According to PBEsol, at 300 K with vibrations, Zn2SiO4 in I-42d has a volume at 300 K with vibrations by PBEsol of 11.39 Å³ per atom. Experimentally, Zn2SiO4 (R-3) has a volume of 12.42 Å³/atom (diffraction). According to r²SCAN, monoclinic LaTa2O5N in P21 has a density of 8.37 g/cm³, an energy above competing phases of 26 meV/atom and a cohesive energy of 7.36 eV/atom. At the r²SCAN level, tetragonal LiHf3N4 in I4/mmm shows a formation energy of -1.8 eV per atom. According to HSE, rhombohedral Gd8W9Mo3O48 in R3 (remark: without LO-TO splitting) has a highest zone-center phonon frequency of 1030 cm⁻¹. At the r2SCAN+rVV10 level, hexagonal Bi2SnS4 in P63mc shows a net magnetic moment of 0.0 μB per atom. According to HSE06+D3, orthorhombic GaOCl in Pca21 has a theoretical least direct gap of 4.37 eV, a density of 3.42 g/cm³ and an energy above competing phases of 1 meV/atom. At the linear response in r2SCAN level, tetragonal Zr2Nb12N in P4mm (spin-orbit: if heavy) shows an electron-phonon coupling λ of 1.37. At the r²SCAN level, CuBeAlO3 in R3m (temperature: 300, grain: 20) shows a lattice thermal conductivity in its best direction at 300 K by the Boltzmann equation in r2SCAN of 73.62 W/(m K), a mean lattice thermal conductivity with one isotope of each element at 300 K by the Boltzmann equation in r2SCAN of 70.76 W/(m K), a share of the heat-carrying phonons' scattering that is by four-phonon collisions at 300 K by the Boltzmann equation in r2SCAN of 6.6 %, a free path beyond which half of the heat is carried at 300 K by the Boltzmann equation in r2SCAN of 66.9 nm, a lattice thermal conductivity along a at 300 K by the Boltzmann equation in r2SCAN of 73.62 W/(m K) and a lattice thermal conductivity along b at 300 K by the Boltzmann equation in r2SCAN of 73.62 W/(m K). At the r²SCAN level, tetragonal Sr3La2Bi2Sc2O7 in I4/mmm shows a least plasma energy over polarisations of 0.02 eV, a ratio of the second-greatest to the greatest of the three principal plasma energies of 1, a share of sunlight that a flat surface absorbs of 56 %, a transmittance of daylight through a film 10 nm thick of 95 %, a plasmonic quality −ε1/ε2 at 633 nm of 0.00 and a reflectance at 633 nm of 25 %. At the r2SCAN+rVV10 level, rhombohedral HgGa2Al2 in R-3m shows a spin polarisation of the current, negative for the minority spin of 0.00 %, a root-mean-square Fermi velocity of 12.26 10⁵ m/s, a lowest plasma frequency of any direction of 7.41 eV, a resistivity times mean free path of 8.3 10⁻¹⁶ Ω m², a resistivity times mean free path, along the best axis of 7.4 10⁻¹⁶ Ω m² and a resistivity times mean free path, along the worst axis of 11.0 10⁻¹⁶ Ω m². According to r²SCAN, Al3ReO8 in Cmmm has a shear modulus of 132 GPa and a Young's modulus of 329 GPa. At the HSE level, monoclinic CdAlGe3Si3AsS in Cm shows a theoretical least direct gap of 1.66 eV.